compound	symmetry	case	expt.	functional	remark	result
SnCd4Se2Te3	Cm	on the lattice of SnGe4Se2Te3	-	TASK	-	density of states N(E) averaged over approximately E_F ± 0.2 eV 0.119 states/eV per atom
WTe3Se8	R-3m	under 4 GPa	-	HSE	-	density of states N(E) averaged over approximately E_F ± 0.4 eV 0.304 states/eV per atom
TaPtAl	F-43m	uniaxial strain ε = -1.2% along [110]	-	HSE	-	calculated energy band gap 1.04 eV
Sn2GeSi	C2/m	-	-	HISS	-	electron band mass 0.11 mₑ
VSbO5	P4/nmm	-	-	G0W0+BSE	-	electron–hole binding energy of the lowest direct excitonic state 1.098 eV; excitation energy of the lowest-lying bright excitonic state 3.727 eV; refractive index n at 589 nm with electron-hole interaction 2.104
BaCuZnIn	R3m	-	-	SevenNet-0 (machine-learned potential)	-	bulk elastic modulus 37 GPa
Ba3InO	Pm-3m	-	-	GGA-PBEsol	-	Voigt-Reuss-Hill Poisson ratio ν_VRH 0.293; polycrystalline P-wave velocity 3.248 km/s; speed of sound (shear waves, polycrystal) 1.758 km/s; θ_D from elastic constants 184.4 K
Zr3CoNi2Al3	P-62m	-	-	PET-OMat-S (machine-learned potential)	-	volume per atom 15.9 Å³ per atom
NaScS2	P-3m1	-	-	SCAN	-	calculated energy band gap 2.09 eV
LuGaAl2Se6	R3m	-	-	MACE-MPA-0+D3(BJ) (machine-learned potential)	-	G_VRH 18.52 GPa; isotropic Young's modulus in the Voigt–Reuss–Hill (VRH) scheme 48.43 GPa; C11 87.26 GPa; C12 34.08 GPa; C13 20.29 GPa; C33 62.69 GPa
CsCl-type CoSi	Pm-3m	+1% strain along the [001] axis, no transverse cell relaxation	-	HSE12s	-	calculated energy band gap 0.00 eV
SrMg2Se3	Immm	-	-	r²SCAN	-	harmonic mean of the directional hole effective masses 0.429 mₑ
LaMn2Sb2	P-3m1	-	-	AM05+U	-	magnetization M 0.00 μB/atom
stannite Cu2CdSnS4	-	uniaxial strain ε = -1.2% along [001]	unstrained Cu2CdSnS4 (tetragonal, I-42m): band gap = 1.38 eV	DFT-LDA	-	calculated energy band gap 0.00 eV
trigonal BaSi2	-	-1.5% equibiaxial strain in (10-10)	BaSi2 (orthorhombic, Pnma): highest zone-centre phonon = 486 cm⁻¹ (film, Raman microscopy)	SevenNet-0 (machine-learned potential)	without LO-TO splitting	highest optical phonon frequency at Γ 270 cm-1
Sn5S2Se2Te	R3m	-	-	GGA-PBEsol	-	C44 50.31 GPa; Voigt-Reuss-Hill Poisson ratio ν_VRH 0.261; polycrystalline P-wave velocity 4.030 km/s; speed of sound (shear waves, polycrystal) 2.292 km/s; θ_D from elastic constants 255.8 K
ScSeF	P63/mmc	-	-	PET-MAD-S 1.6 (machine-learned potential)	without LO-TO splitting	highest optical phonon frequency at Γ 355 cm-1
CuMoO4-III	P-1	biaxially strained by -4.5% in the (010) plane, cell otherwise fixed	-	GGA-PBEsol	not the ground state; doubtful; without LO-TO splitting	highest optical phonon frequency at Γ 878 cm-1
Cu2MgGeS2Te2	Fmm2	-	-	HSE	-	volume per atom 23.7 Å³ per atom
Ca2CdWO6	R3	-	-	GGA-PBEsol	-	lowest zone-center optical phonon frequency (negative if imaginary) 118.2 cm-1; one-third of the trace of the high-frequency dielectric tensor 4.726; directionally averaged long-wavelength refractive index 2.174; optical birefringence (extraordinary minus ordinary) -0.035
MgMoN2	P63/mmc	+4.5% biaxial strain in the (10-10) plane, other dimensions held	-	PET-OMAD-S (machine-learned potential)	without LO-TO splitting	highest optical phonon frequency at Γ 709 cm-1
beta-ZrSi	Cmcm	+1% biaxial strain in the (010) plane	unstrained ZrSi (Cmcm): volume = 17.49 Å³/atom (diffraction)	HSE	-	volume per atom 17.7 Å³ per atom
Ti2GaN	R-3m	under 5 GPa	-	r²SCAN	-	density of states N(E) averaged over approximately E_F ± 0.2 eV 0.379 states/eV per atom; average electron speed at the Fermi level 3.725 10⁵ m/s
Sr3Bi2	P-3m1	-	-	GGA-PBEsol	without LO-TO splitting	highest optical phonon frequency at Γ 119 cm-1